Computed values

formula  space group  case  theory  remark  result  measured
La2PdSb2  P63mc  neutral Pd interstitial, 40-atom cell  PBEsol  -  DOS near EF (about ±0.4 eV) 0.268 states/eV per atom  -
rhombohedral La2Rh3Zn  R-3m  -  HSE06  -  DOS near EF (about ±0.4 eV) 0.346 states/eV per atom  -
Ru2Nb2C3  P-1  -  r²SCAN  -  DOS near EF (about ±0.4 eV) 0.382 states/eV per atom  -
SnSi4Ge5  R3m  neutral Li interstitial, 30-atom cell, from the pure elements  HSE06  doubtful: it includes the strain energy of another functional's geometry  energy of formation 0.40 eV  -
monoclinic Rb2SnSb2  C2/c  tellurium-for-antimony substitution (Te_Sb), on 1 of 12 sublattice sites  HSE06  -  unit-cell edge length a 10.85 angstrom; cell parameter along the b axis 14.96 angstrom; c 7.512 angstrom; mean distance between the dopant and its 2 nearest neighbours 3.026 angstrom; volumetric strain based on volume per atom 0.182 %  -
hexagonal MoTe2  P63mc  2D slab, N = 3 layers  r²SCAN  -  theoretical smallest direct gap 1.097 eV  bulk MoTe2 (P63/mmc): smallest direct gap 1.03 eV (room-temperature photoluminescence)
tetragonal K2Li2SeTe  P4mm  neutral antisite selenium on the tellurium sublattice (Se_Te), cell size N_atoms = 48  HSE06  -  theoretical maximum bandgap in the neighbourhood of the Fermi energy 3.215 eV; theoretical occupied-unoccupied gap 3.215 eV  -
trigonal Co3PtNi2  P3m1  (11-20) slab, 7.7 Å thick  r²SCAN  -  mean nearest-neighbour distance 2.376 angstrom; film thickness (nucleus to nucleus) 6.933 angstrom; smallest interatomic separation 2.289 angstrom  -
orthorhombic Ca2SnO4  Pbam  zirconium-for-calcium substitution (Zr_Ca), on 1 of 8 sublattice sites  HSE06  doubtful: it includes the strain energy of another functional's geometry  ΔE_sub 1.16 eV  -
hexagonal Ti3Ir2Ga3  P-62m  neutral antisite titanium on the gallium sublattice (Ti_Ga), cell size N_atoms = 24  HSE06  -  DOS near EF (about ±0.4 eV) 0.414 states/eV per atom  -
orthorhombic Pb4S3Se  Cmmm  bismuth-for-lead substitution (Bi_Pb) (next to 5 S and 1 Se), on 1 of 16 sublattice sites  LDA  doubtful: it includes the strain energy of another functional's geometry  ΔE_sub 0.73 eV  -
stannite Cu2ZnGeS4  I-42m  W substituting for Ge, 1 in 4  r²SCAN  -  M_tot per cell 2 Bohr magnetons  -